First-principles data

Within PET-OMat-S+D3(BJ) (machine-learned potential), AuAlS2 in R-3m is found to have a bulk modulus B_0 of 88 GPa.
BaRh2Ge2 in I4/mmm was studied in PBEsol, where its ρλ along the c-axis equals 21.16 10⁻¹⁶ Ω m².
Within BLYP, Rb₂K₂HgP₂ in R3̄m is found to have a hole conductivity effective mass (directional harmonic mean) of 1.919 m_e.
Y2ScInN4 in Cmmm (-3% uniaxial strain along [010], other dimensions held) was studied in SevenNet-l3i5 (machine-learned potential) (remark: without LO-TO splitting), where its highest optical phonon frequency at Γ equals 612 cm^-1.
ZrTiV₂S₈ in C2/m was studied in HSE06+D3(BJ), where its net magnetic moment μ equals 0.17 μB per atom.
fcc Ru was studied in LDA, where its V/N equals 13.1 Å³/atom. In experiments on Ru (P63/mmc), the volume is 13.57 Å³/atom (diffraction).
In₄SeS₃ in Cm (-0.5% isotropic strain within the (100) plane) was studied in HSE06+D3(BJ), where its minimum optical phonon frequency ω_min at the Γ point (imaginary modes negative) equals 46.71 cm^-1.
InGa₂AsNSb in P1 was studied in HSE06 (remark: doubtful: it includes the strain energy of another functional's geometry), where its E_form equals -0.14 eV atom⁻¹.
MgTiRhGa in F-43m was studied in TM, where its hole conductivity effective mass (directional harmonic mean) equals 0.907 m_e.
Within r2SCAN, SrCd₂F₆ in P3̄1m is found to have a hole conductivity effective mass (directional harmonic mean) of 3.676 m_e.
Within PBEsol, Cs₂Sn₂Cl₅I in Amm2 (-1% isotropic strain within the (001) plane) is found to have a calculated band gap E_g of 0.77 eV.
Within PBEsol, ZrSi₃C₄ in Amm2 is found to have a hole conductivity effective mass (directional harmonic mean) of 1.251 m_e, a Voigt–Reuss–Hill shear modulus of 83.42 GPa, a polycrystalline Young's modulus (Hill) of 217.9 GPa, a ν_H of 0.306 and a polycrystalline longitudinal sound velocity of 8.694 km s⁻¹.